tetragonal ordered Ga0.75Al0.25P (#115), Sb(P) (next to 4 Ga), 1 in 16 by DFT (PBE) -> substitution energy E_sub 1.05 eV
NbWCr2N2 (P4/nmm), (100) surface, 7.5 Å film by DFT (r2SCAN) (remark: doubtful) -> vacuum work function 4.31 eV
orthorhombic NaH2AlCO5 (#74) by DFT (LDA) -> unit-cell edge length a 5.536 Å, b lattice parameter 6.613 Å, unit cell dimension c 10.14 Å; vs experimental value: a = 5.585, b = 6.759, c = 10.425 Å (diffraction, on the paper's own axes)
cubic B4P3N (#215) by DFT (PBE) -> B0 186 GPa
BeGeAs2 (R3m), Bi substituting for Ge, 1 in 7 by PET-MAD-S 1.6 (machine-learned potential) -> substitution energy E_sub 1.47 eV
rhombohedral NaNbO3(11-20) surface (#161), 8.2 Å film by PET-MAD-S 1.6 (machine-learned potential) -> surface formation energy 1.11 J m-2
half-Heusler TaFeSb (F-43m), (110) surface, 14.7 Å film by DFT (PBE) (remark: doubtful) -> vacuum work function 4.17 eV
Sn2GeSi (Pmm2) by DFT (LDA) -> mean atomic volume 26.9 Å³ per atom
monoclinic TaVO5(010) surface (#11), 9.3 Å film by hybrid DFT (HSE06) -> calculated minimum direct band gap 2.627 eV
K3P (P63/mmc), (0001) surface, 10.1 Å film by revPBE+D3(BJ) (remark: doubtful: it includes the strain energy of another functional's geometry) -> surface formation energy 0.37 J m-2
PtPdSi (I-4m2), Co substituting for Pt, 1 in 8 by DFT (PBEsol) -> unit-cell edge length a 3.988 Å, unit cell dimension c 5.636 Å, average bond length at the dopant site (4 nearest neighbors) 2.362 Å, change in average atomic volume -1.491 %
trigonal ordered W0.5Mo0.5Al5 (#149), V(Al)^{×} (site 5 of 5), 36-atom cell by DFT (PBEsol) -> N(E) within ~0.4 eV of EF 0.282 states/eV per atom
monoclinic ordered Sn0.5Si0.5O2 (#5) by MACE-MPA-0 (machine-learned potential) (remark: without LO-TO splitting) -> highest Γ-point phonon frequency 1078 cm-1
alpha-ZrSi(001) surface, 7.9 Å film by DFT (LDA) -> vacuum work function 4.12 eV
monoclinic Bi3SbS2Te2Se2 (#8) by r2SCAN+rVV10 -> ΔH_mix relative to Bi3SbS2Te4 (Cm) and Bi3SbS2Se4 (Cm) -12.79 meV atom⁻¹
orthorhombic TiTaAl6 (#65), Al(Ti)^{×}, 32-atom cell, from the pure elements by PET-OMAD-S (machine-learned potential) -> defect formation energy 2.27 eV